Simulation summary

We ran LDA on In1 N3 Sc2(110) (I4/mmm) (9.2 Å film) and found that its calculated lowest direct band-gap energy E_dir is 1.010 eV. When Al1 Ga2 O6 Sc1 (Cm) is calculated with PBEsol, the atomic volume is 10 Å³/atom. We ran LDA on a nanosheet of Nb1 Se2 (P6_3/mmc) (2 layers) and found that its electronic density of states near the Fermi level (within about 0.2 eV) is 0.843 states/eV per atom. When Ca1 O4 Ti2 (Cmcm) is calculated with PBE, the electronic density of states near the Fermi level (within about 0.4 eV) is 0.415 states/eV per atom. When the (100) surface of HfGeO4 (Cmmm) (6.5 Å film) is calculated with PBEsol, the E_vac − E_CBM is 6.4 eV. We ran PET-OMat-S (machine-learned potential) on As1 In5 P2 Sb2 (Cm) and found that its modulus of rigidity (Hill average) is 24.71 GPa, its Hill-averaged Young's modulus is 62.80 GPa, its Voigt-Reuss-Hill Poisson ratio ν_VRH is 0.271, its Vickers hardness predicted by an empirical model is 3.731 GPa, its longitudinal wave speed c_L in a polycrystal is 3.912 km/s and its polycrystalline shear wave velocity is 2.193 km/s. When a nanosheet of Br2 Pb1 (P6_3mc) (4 layers) is calculated with HSE06@PBE, the calculated lowest direct band-gap energy E_dir is 3.387 eV. In the lab, bulk Br2 Pb1 (Pnma) shows a band gap of 4.1 eV (8 K, two-photon excitation spectroscopy). We ran PBEsol on the (11-20) surface of Mg2CdZn2S5 (R3m) (7.9 Å film) and found that its IP is 6.1 eV. We ran PBE+D3(BJ) on a nanosheet of Bi1 Sb3 Te6 (Cm) (1 layer) and found that its nearest-neighbor distance averaged over all atoms is 2.857 Å, its thickness between the outermost atoms is 3.920 Å, its cell length a is 4.291 Å and its b lattice parameter is 23.89 Å. We ran LDA on HfTi2N3 (Immm) and found that its electronic density of states near the Fermi level (within about 0.4 eV) is 0.411 states/eV per atom. We ran TPSS on anatase-type ZrO2(001) (16.2 Å film) and found that its IP is 5.9 eV. When a neutral O vacancy (site 2 of 5) in SiO2 (C2) (36-atom cell, O-rich) is calculated with PBEsol, the E_f is 5.5 eV. When the (010) surface of MnP-type PtGe (Pnma) (5.5 Å film) is calculated with LDA, the electron work function is 4.9 eV. When a nanosheet of ordered GeS0.5Se0.5 (P2_1/m) (4 layers) is calculated with WC, the IP is 4.7 eV. In the lab, GeS0.5Se0.5 (alloy, Pnma) shows an ionisation energy of 5.6 eV (XPS). When Nb substituting for In in hcp In (P63/mmc) (1 in 36) is calculated with r2SCAN, the electronic density of states near the Fermi level (within about 0.4 eV) is 0.532 states/eV per atom. We ran HSE06+D3(BJ) on Al1 Ga2 P3 (P3m1) and found that its calculated largest gap near E_F is 2.336 eV and its calculated gap between the highest occupied and lowest unoccupied levels is 2.336 eV. When the (11-20) surface of Al2O3 (R-3) (4.8 Å film) is calculated with PBE0@PBE, the calculated lowest direct band-gap energy E_dir is 6.057 eV. When bulk Al2O3 (α, R-3c) is measured, the band gap is 8.8 eV (direct). We ran PBE on Al1 Li1 Si1 (P4/nmm) and found that its electronic density of states near the Fermi level (within about 0.4 eV) is 0.159 states/eV per atom. When the (100) surface of Zn5S2Se2Te (I-4m2) (6.1 Å film) is calculated with PBE+D3(BJ) (remark: doubtful: it includes the strain energy of another functional's geometry), the γ_surf is 0.6 J/m². When ordered Hf0.5Ti0.5Si(010) (Pmc2_1) (5.1 Å film) is calculated with PBE, the nearest-neighbor distance averaged over all atoms is 2.518 Å, the film thickness measured between the outermost atomic centers is 4.282 Å and the minimum interatomic distance is 2.395 Å. When B3 AlP(110) (5.8 Å film) is calculated with PBEsol, the γ_surf is 1.1 J/m². When Br1 Cs4 P1(11-20) (R-3m) (12.5 Å film) is calculated with r2SCAN, the IP is 1.8 eV. We ran PBEsol on Ge9Si25P2 (Cm) (middle pair) (remark: doubtful) and found that its defect pairing energy (negative when pairing is favourable) is -0.076 eV. When a sheet of Sn2Ge2H (with Br for the outermost H) is calculated with LDA (remark: doubtful), the electron work function is 5.8 eV. When Ge3 Ni2 Pt2 Si1 (I4mm) is calculated with PBE (remark: doubtful: it includes the strain energy of another functional's geometry), the mixing energy relative to PtNiSi2 and PtNiGe2 in the P4mm structure is 11.16 meV atom⁻¹. We ran PW91 on WOS (Cmmm) and found that its electronic density of states near the Fermi level (within about 0.2 eV) is 0.351 states/eV per atom. We ran PBEsol on CaIn2Si2 (P2) and found that its electronic density of states near the Fermi level (within about 0.4 eV) is 0.215 states/eV per atom. We ran LDA on C54 TiSi2(010) (8.3 Å film) and found that its electronic density of states near the Fermi level (within about 0.2 eV) is 0.517 states/eV per atom. When La3 Lu1 O6 (P3m1) is calculated with HSE06@PBE, the calculated lowest direct band-gap energy E_dir is 5.984 eV. When the (100) surface of Ge3C (P-4m2) (16.3 Å film) is calculated with PBE, the electronic density of states near the Fermi level (within about 0.2 eV) is 0.126 states/eV per atom. We ran PBE on Pb at the Na position in Mn1 Na1 O2 (P2/c) (1 in 8) and found that its cell length a is 2.903 Å, its b lattice parameter is 6.479 Å, its c-axis length is 5.727 Å, its mean dopant–neighbour distance over the 6 closest atoms is 2.502 Å and its per-atom volume change ΔV/V_0 is 4.385 %. We ran PBE on Ge at the Al position (next to 4 Ag and 8 Al) in Ag1 Al3 (C2/m) (1 in 27) and found that its electronic density of states near the Fermi level (within about 0.4 eV) is 0.358 states/eV per atom.